When monoclinic BiGeS4 (C2/c) is calculated with r2SCAN+rVV10, the cell volume per atom is 23.7 Å^3/atom.
When CoAl2 (P-62m) (no spin) is calculated with r²SCAN, the cell volume per atom is 12.8 Å^3/atom.
We ran r2SCAN+rVV10 on orthorhombic niobium monoselenide (Pnma) and found that its cell volume per atom is 18.4 Å^3/atom.
Experimentally, NbO2 (I41/a) has a volume of 11.71 Å³/atom (diffraction). When NbO2 (Pnma) is calculated with r²SCAN, the cell volume per atom is 12.7 Å^3/atom.
We ran r2SCAN+rVV10 on monoclinic Co2MoNbS6 (C2/m) and found that its cell volume per atom is 16.2 Å^3/atom.
We ran r²SCAN on tetragonal BaInKLaN4Sc (P4/nmm) and found that its cell volume per atom is 19.6 Å^3/atom.
When orthorhombic Ge2NiO5 (Pmn2_1) is calculated with r2SCAN+U, the cell volume per atom is 9.3 Å^3/atom.
Experiment gives CuInO2 (R-3m) a volume of 13.60 Å³/atom (diffraction). We ran r2SCAN+U+rVV10 on delafossite copper indium oxide (R-3m) and found that its cell volume per atom is 13.6 Å^3/atom.
When Ag2InAlO4 (P312) is calculated with r²SCAN, the cell volume per atom is 12.8 Å^3/atom.
We ran r2SCAN+rVV10 on trigonal F8GeIr (P3_121) and found that its cell volume per atom is 11.9 Å^3/atom.
We ran r2SCAN+rVV10 on monoclinic BF6P (P2_1/m) and found that its cell volume per atom is 14.4 Å^3/atom.
In experiments on BaTe (Fm-3m), the volume is 42.62 Å³/atom (diffraction). We ran r2SCAN+rVV10 on orthorhombic barium monotelluride (Cmcm) and found that its cell volume per atom is 40.2 Å^3/atom.